Calculated properties

PET-MAD-S 1.6 (machine-learned potential) gives theta-Al2O3 (biaxially strained by -1% in the (001) plane) an average volume per atom of 9 Å³ per atom. In the lab, unstrained Al2O3 (C2/m) shows a volume of 9.37 Å³/atom (diffraction). RPBE predicts that tetragonal PbHgS2 (space group P-4m2) has an average volume per atom of 33 Å³ per atom. PBEsol gives ZnGaAlO4 (space group Imma) (+3% biaxial strain in the (100) plane) an average volume per atom of 10 Å³ per atom. r2SCAN gives monoclinic ordered TiSi0.5Ge0.5 (space group C2/m) an average volume per atom of 15 Å³ per atom. PBE predicts that orthorhombic Au2SnTe3 (space group Imm2) has an average volume per atom of 35 Å³ per atom. MACE-MPA-0 (machine-learned potential) gives tetragonal Zn3S2Se (space group I-4m2) an average volume per atom of 21 Å³ per atom. PET-MAD-S 1.6 (machine-learned potential) gives antifluorite K2Te an average volume per atom of 45 Å³ per atom. Measurements on it find a volume of 45.15 Å³/atom (diffraction). PBE+U gives orthorhombic Ag2FeGaF7 (space group Imma) an average volume per atom of 14 Å³ per atom. PBEsol gives cubic HfCo2 (space group Fd-3m) an average volume per atom of 13 Å³ per atom. As measured, it has a volume of 13.68 Å³/atom (diffraction). PBE gives tetragonal Ba2SrSn3O9 (space group P4/mmm) an average volume per atom of 14 Å³ per atom. PBE gives CaF2-type CoSi2 an average volume per atom of 13 Å³ per atom. As measured, it has a volume of 12.87 Å³/atom (diffraction). EAM (force field) predicts that L10 AuCu (space group P4/mmm) has an average volume per atom of 14 Å³ per atom. Experimentally, AuCu (P4/mmm) has a volume of 14.39 Å³/atom (diffraction). optB88-vdW predicts that AlGa3P3As (space group Cm) has an average volume per atom of 22 Å³ per atom. PBEsol gives tetragonal Ti (space group I4/mmm) an average volume per atom of 16 Å³ per atom. In experiments on Ti (P63/mmc), the volume is 17.66 Å³/atom (diffraction). SevenNet-0+D3(BJ) (machine-learned potential) gives monoclinic InCu7O4 (space group P2/m) (-3% [001] uniaxial strain) (remark: doubtful: it relaxed to a cell whose proportions differ from the given one's by over 8%) an average volume per atom of 13 Å³ per atom. Stillinger-Weber (force field) gives tetragonal ordered Cd0.5Hg0.5Se (space group P-4m2) (at 2 GPa) an average volume per atom of 27 Å³ per atom.